Simulation summary

crystal  space group  case  expt.  theory  result
Mn₂BaAs₂  I4/mmm  -  ordered moment = 3.88 μB (tetragonal ThCr2Si2-type, for Mn, 10 K, neutron powder diffraction)  optB86b-vdW  μ_spin(Mn) 3.28 μ_B
Heusler InMnNi₂  -  -  ordered moment = 0.2 μB (for Ni, 50 K, neutron powder diffraction), ordered moment = 3.7 μB (for Mn, 15 K, XMCD)  r²SCAN+D4  μ_spin(Ni) 0.52 μ_B; μ_spin(Mn) 3.83 μ_B
SrB₆  Pm3̄m  -  formation enthalpy = -50.4 kcal/mol (298 K)  DFT (PBEsol)  E_f -0.45 eV per atom
Tl2TeBr6  P4/mnc  -  optical gap = 2.06 eV (optical)  HSE06 hybrid DFT  computed Eg (direct) 3.07 eV
Mn15Si26  I-42d  -  -  PBE+D3  μ_spin(Mn) 0.00 μ_B
CuCa₂O₃  Immm  -  -  HSEsol  single-crystal elastic constant C33 291 GPa; single-crystal elastic constant C44 122 GPa; single-crystal elastic constant C66 44.2 GPa
antifluorite Li₂O  -  -  formation enthalpy = -598 kJ/mol (298 K, Kubaschewski thermochemical tables)  HSE06+D3  E_f -2.07 eV per atom
GaP  -  -  volume = 20.24 Å³/atom (diffraction)  vdW-DF3-opt2  volume per atom 20.5 Å3/atom
NaMnF3  Pnma  -  -  r²SCAN+rVV10  aggregate shear modulus 28.5 GPa; E_iso 75.3 GPa; isotropic Poisson's ratio 0.320; single-crystal elastic constant C11 131 GPa; single-crystal elastic constant C12 47.0 GPa; single-crystal elastic constant C13 58.9 GPa
HfRh3  Pm-3m  -  Debye temperature = 400 K (calorimetric, annealed 3 h at 1700 C)  PBE+D3  longitudinal sound velocity 5.48 km s⁻¹; speed of sound (shear) 3.06 km s⁻¹; Debye temperature (ΘD) 409 K
Rb₂Zn₃Se₄O₁₂  P2₁/c  -  volume = 17.32 Å³/atom (293 K, diffraction)  rev-vdW-DF2  volume per atom 17.4 Å3/atom
pyrite-type RuS2  Pa-3  -  formation enthalpy = -197 kJ/mol (single crystal)  LAK  E_f -0.67 eV per atom
In₂BaO₄  P2₁/c  based on the r2SCAN crystal structure  band gap = 2.8 eV (monoclinic, powder, diffuse reflectance)  HISS  computed energy gap 3.55 eV
W₂BiEuO₉  Pnma  -  volume = 13.99 Å³/atom (293 K, diffraction)  HSEsol  volume per atom 13.7 Å3/atom
AuHf  P4/nmm  -  -  HSE06 hybrid DFT  E_f -0.55 eV per atom
ilmenite TiNiO₃  R3̄  -  ordered moment = 2.25 μB (ilmenite, for Ni)  revPBE  μ_spin(Ni) 1.52 μ_B
alpha-ThSi2-type LaSi2  I41/amd  -  -  rVV10  volume per atom 22.2 Å3/atom
α-Ta  -  -  shear modulus = 69.2 GPa (bcc), Young's modulus = 186 GPa (wire), Poisson's ratio = 0.342 (bcc), C11 = 267 GPa (bcc), C12 = 160 GPa (bcc, single crystal)  r2SCAN meta-GGA  aggregate shear modulus 66.4 GPa; E_iso 180 GPa; isotropic Poisson's ratio 0.353; single-crystal elastic constant C11 275 GPa; single-crystal elastic constant C12 168 GPa; single-crystal elastic constant C13 168 GPa
In₂BP₃O₁₂  P6₃/m  based on the r2SCAN crystal structure  -  r²SCAN with spin-orbit coupling  computed energy gap 4.86 eV
B1 BaS  -  -  smallest direct gap = 3.94 eV (NaCl type, single crystal, 2 K, direct gap at X point)  PBE+D3  computed Eg (direct) 2.28 eV
B1 LiCl  -  -  Debye temperature = 422 K (calorimetric, low-temperature limit)  HSE06+D3  Debye temperature (ΘD) 466 K
B2 AgY  -  -  formation enthalpy = -53.6 kJ/mol  PET-MAD (a learned potential that was trained on r²SCAN), at its own relaxed structure and not DFT's  E_f -0.33 eV per atom
fluorite-type CoSi₂  Fm3̄m  -  volume = 12.87 Å³/atom (diffraction)  PET-OMATPES (a learned potential that was trained on r²SCAN), at its own relaxed structure and not DFT's  volume per atom 12.5 Å3/atom
Laves phase Bi₂Cs  -  -  -  B3LYP  volume per atom 41.8 Å3/atom